First-principles data

Compound & Symmetry & experimental value & Functional & K$_0$ [GPa] \\
\hline
Zr4Cd2N & Fd-3m & - & r2SCAN+rVV10 & 133 \\
rhombohedral NaCSO$_3$F$_3$ & #148 & - & r2SCAN+rVV10 & 17 \\
CuAlGeSe4 & I-4 & - & r2SCAN+rVV10 & 49 \\
hexagonal Ti$_2$GaN & #194 & bulk modulus 189 GPa (hexagonal, fit to compression data up to about 50 GPa) & DFT-r2SCAN & 172 \\
1T-palladium ditelluride & - & bulk modulus 59 GPa (trigonal layered CdI2-type, powder, 300 K, high-pressure XRD) & DFT-r2SCAN & 53 \\
hexagonal NaSnP & #186 & - & r2SCAN+rVV10 & 36 \\
orthorhombic CsErCdTe$_3$ & #63 & - & DFT-r2SCAN & 20 \\
orthorhombic Ag$_2$GeS$_3$ & #36 & - & DFT-r2SCAN & 56 \\
tetragonal Hf$_2$Al$_5$Ge & #123 & - & DFT-r2SCAN & 116 \\
rhombohedral Mn$_2$Pd$_3$CuIn$_2$ & #160 & - & DFT-r2SCAN & 129 \\
tetragonal SrAg$_4$In$_8$ & #139 & - & DFT-r2SCAN & 58 \\
Ag2CdSiSeS3 & Cm & - & DFT-r2SCAN & 59 \\
monoclinic Hf$_4$BN$_3$ & #12 & - & DFT-r2SCAN & 249 \\
In2GeSe & I-42d & - & DFT-PBEsol & 46 \\
Nd2ZnSi3 & P6/mmm & - & DFT-r2SCAN & 93 \\
Y2ThIr & Pnma & - & DFT-r2SCAN & 58 \\